Computed values

r²SCAN+rVV10 run on sulvanite-type copper tantalum telluride finished: volume per atom = 26 Å³ per atom
DFT-HSE06 run on In₂Cr₃O₈ in C2 finished: volume per atom = 11 Å³ per atom
r²SCAN+rVV10 run on MgBeTe₂ in I4̄2d finished: volume per atom = 27 Å³ per atom
DFT-r2SCAN run on Ba₂Mg₃H₁₀ in C2/m finished: volume per atom = 13 Å³ per atom
DFT-r2SCAN run on AgPtO₂ in P2/m finished: volume per atom = 13 Å³ per atom
DFT-r2SCAN run on hexagonal zirconium monophosphide finished: volume per atom = 19 Å³ per atom [experiment: ZrP (Fm-3m): volume = 18.30 Å³/atom (diffraction)]
DFT-r2SCAN run on Ti4Os5Al in P4/mmm finished: volume per atom = 14 Å³ per atom
DFT-r2SCAN run on CaLaC in C2/m finished: volume per atom = 31 Å³ per atom